Calculated properties

crystal, symmetry, functional, remark, mean atomic volume [Å³ per atom], lab value
Ti3W, Cmcm, r²SCAN, -, 16.5, -
FeCoPt6Cu8, P-1, EAM (force field), -, 12.4, -
Nb2Ni3, C2/m, r2SCAN+rVV10, -, 13.3, -
PtS2, Fd-3m, MACE-MPA-0+D3(BJ) (machine-learned potential), -, 19.8, PtS2 (P-3m1): volume 18.26 Å³/atom (diffraction)
SnGeSSe, Pmmn, PET-OMat-S (machine-learned potential), -, 24.8, -
Fe2Co2Pd, I4/mmm, PET-OMat-S (machine-learned potential), -, 12.2, -
ScTi3, Pmmn, r²SCAN, -, 18.8, -
Zr2NiCu, P2_1/m, GGA-PBEsol, -, 16.6, -
NbVW2Si2C6, Cm, GGA-PBEsol, -, 11.8, -
Ba2Pt2Ga2SnPbGe2, C2, GGA-PBEsol, -, 23.3, -
VCrFeSi, F-43m, GGA-PBEsol, -, 11.3, -
Sc3Pd2Al2Ga2, Pm, r²SCAN, -, 17.6, -
Ti12FeCo3, C2/m, GGA-PBEsol, -, 14.3, -
W4IrRh3Ni16, P-43m, r²SCAN, -, 11.6, -
MnGaSi, I4/mmm, PET-OMat-S (machine-learned potential), -, 13.6, -
PdSnF6, R-3m, SevenNet-l3i5 (machine-learned potential), -, 13.2, -
Mn7CrCo, Fmm2, r²SCAN, -, 10.5, -
Fe10CoNi, P-1, MEAM (force field), -, 11.7, -
CoPtAl2, P4/mmm, PET-OMat-S (machine-learned potential), -, 13.2, -
Pt4TiSi3, Cmm2, PET-OMat-S (machine-learned potential), "doubtful: the cells may differ in a second way, such as a distortion that only some of them made, so their differences needn't come from the stated change", 15.3, -
HfIrIn, P-62m, GGA-PBEsol, -, 18.1, -
NaHf2ZrO6, Cm, SevenNet-0 (machine-learned potential), -, 12.9, -
Pb3SSe2, C2/m, GGA-PBEsol, -, 27.4, -
BaCaPdO3, C2/c, GGA-PBEsol, -, 15.1, -
Hf2Pt2S3Se5, Cm, PET-OMat-S+D3(BJ) (machine-learned potential), -, 21.4, -
Mn4GeS8, F-43m, GGA-PBEsol, -, 15.4, -
NaAlI4, I-4, GGA-PBEsol, -, 45.2, NaAlI4 (Pnma): volume 41.29 Å³/atom (diffraction)
Cd4HgS3Se2, R3m, PET-MAD-S 1.6 (machine-learned potential), -, 26.9, -
Na3AgAl2B2S8, C2, MACE-MPA-0 (machine-learned potential), -, 19.6, -
Ag5Se2S, Imm2, GGA-PBEsol, -, 20.7, -
Y2Rh3Si, P6_3/mmc, r²SCAN, -, 17.2, -
NbMo4WCN5, Pm, PET-MAD-S 1.6 (machine-learned potential), -, 10.3, -